Calculated properties

With LDA (VWN), we obtain for MnP-type NiSi (-1% uniaxial strain parallel to [010]) a DOS within ~0.2 eV of E<sub>F</sub> of 0.260 states/eV per atom.

Calculations on zinc blende CdSe (space group F-43m, no. 216) with r²SCAN+D4 yield a G<sub>Hill</sub> of 14.72 GPa, an isotropic Young's modulus in the Voigt–Reuss–Hill (VRH) scheme of 40.46 GPa, a C<sub>11</sub> of 64.31 GPa, a C<sub>12</sub> of 48.30 GPa and a C<sub>44</sub> of 22.12 GPa. In the lab, CdSe (F-43m) shows a Young's modulus of 53 GPa (film, on GaSb (211)B substrate, nanoindentation). In the lab, CdSe (P63mc) shows a shear modulus of 15.3 GPa.

Calculations on Sr<sub>3</sub>HfTi<sub>2</sub>O<sub>9</sub> (space group P4/mmm, no. 123) (under biaxial strain of +0.5% in the (100) plane) with r²SCAN yield a calculated E<sub>g</sub> (direct) of 2.547 eV.

With LDA, we obtain for a sheet of GeS a calculated E<sub>g</sub> (direct) of 2.608 eV.

With PBEsol, we obtain for HfZrO<sub>4</sub> (space group I4<sub>1</sub>/a, no. 88) a cell parameter a of 5.056 Å, a lattice parameter c of 10.32 Å, a ρ of 8.399 g cm⁻³ and an average distance from each atom to its closest neighbor of 2.070 Å.

Calculations on CuInSn2O6 (space group Pmm2) (+2.4% uniaxial strain along [001]) with LDA yield an average volume per atom of 14 Å³ per atom.

With PBEsol, we obtain for B1 FeO (under biaxial strain of +1% in the (001) plane) an average volume per atom of 10 Å³ per atom. Measurements on unstrained FeO (Fm-3m) find a volume of 10.12 Å³/atom (298 K, diffraction).

With PBEsol, we obtain for Cs<sub>2</sub>NiO<sub>2</sub> (space group I4/mmm, no. 139) a cell parameter a of 4.353 Å, a lattice parameter c of 13.39 Å, a ρ of 4.665 g cm⁻³ and an average distance from each atom to its closest neighbor of 2.219 Å. In experiments on Cs2NiO2 (I4/mmm), a = 4.407, c = 13.561 Å (298 K, powder X-ray diffraction).

Calculations on K<sub>2</sub>SnCl<sub>6</sub> (space group Fm-3m, no. 225) (+2.4% uniaxial strain parallel to [110]) with GW (G0W0 from PBE) yield a calculated E<sub>gap</sub> of 4.7 eV.

Calculations on MgCdZnO<sub>3</sub> (space group Cm, no. 8) (shear strain of +1.5% between the [010] and [001] directions) with HSE03 yield a calculated E<sub>g</sub> (direct) of 2.190 eV.

With PBEsol, we obtain for Pt2Pd2GeSi3 (space group Pm) (+3% uniaxial strain along [001]) an average volume per atom of 15 Å³ per atom.

Calculations on a sheet of Bi<sub>2</sub>Se<sub>3</sub> with revPBE+D3(BJ) yield an IP of 5.8 eV.

With r²SCAN+rVV10, we obtain for Sn<sub>4</sub>Si<sub>4</sub>C<sub>5</sub>Ge<sub>3</sub> (space group P3m1, no. 156) (under biaxial strain of -2.4% in the (0001) plane) a DOS within ~0.4 eV of E<sub>F</sub> of 0.146 states/eV per atom.

With LDA, we obtain for β-FeB (space group Pnma, no. 62) (under biaxial strain of -1.6% in the (001) plane) a calculated E<sub>gap</sub> of 0.0 eV. When unstrained FeB (Pnma) is measured, the band gap is 0 eV (a metal, no gap).

Calculations on Y<sub>2</sub>CoAl<sub>8</sub> (space group P4/mmm, no. 123) (at 15 GPa) with CHGNet 0.3.0 (machine-learned potential) yield an average volume per atom of 16 Å³ per atom.

With PBEsol, we obtain for Sn<sub>2</sub>Ge<sub>3</sub>Si<sub>3</sub> (space group Cm, no. 8) (-2% uniaxial strain parallel to [100]) a cell parameter a of 13.23 Å, a unit-cell parameter b of 4.108 Å, a lattice parameter c of 7.143 Å, a ρ of 4.680 g cm⁻³, an average distance from each atom to its closest neighbor of 2.428 Å and a shortest Ge–X distance (X in the first shell) of 2.394 Å.